With PBE+D3(BJ), we obtain for La2Cl3I3 (space group Amm2) (+0.75% uniaxial strain along [100]) (remark: without LO-TO splitting) a highest phonon wavenumber at q = 0 (without LO–TO splitting) of 213 cm⁻¹. With PBE, we obtain for zincblende zinc monosulfide (space group F-43m) a calculated lowest direct band-gap energy E_dir of 2.217 eV. Experiment gives ZnS (F-43m) a band gap of 3.6 eV (sphalerite, at Γ). Calculations on Mn3InC (space group Pm-3m) (no spin) with AM05 yield a calculated band-gap energy of 0.0 eV. Calculations on KLiNb2O6 (space group R3) with mBJ yield an electron effective mass m* of 1.07 m₀. With PBE, we obtain for Sn2GeSb (space group Cm) an electronic density of states near the Fermi level (within about 0.2 eV) of 0.448 states/eV per atom and an average band velocity magnitude at EF of 9.373 10⁵ m/s. With PBEsol, we obtain for cubic BaPbO3 (space group Pm-3m) a bulk elastic modulus of 113 GPa. With PBE, we obtain for BaSr₂Hf₃O₉ (space group P4/mmm) an average volume per atom of 14 Å³/atom. Calculations on BST 50/50 (space group Pm) with vdW-DF-cx yield a calculated band-gap energy of 1.9 eV. Experimentally, Ba0.5Sr0.5TiO3 (alloy, Pm-3m) has an optical gap of 3.2 eV (film, spin-coated at 8000 rpm on Si, annealed at 850 C, Tauc plot from reflectance). Calculations on ErHo7FeCd3 (space group P63mc) with PBE yield a unit-cell parameter a of 10.20 angstrom and a cell parameter along the c axis of 7.053 angstrom. With PBE, we obtain for bcc columbium an average volume per atom of 18 Å³/atom. In the lab, it shows a volume of 17.98 Å³/atom (diffraction). With HSE06@PBE, we obtain for CsLiH₄SO₅ (space group Cm) (under biaxial strain of +3% in the (001) plane, other dimensions fixed) a calculated band-gap energy of 5.3 eV. With PBEsol, we obtain for NiPtAl3 (space group P3m1) a formation energy from the elements of -0.8 eV per atom.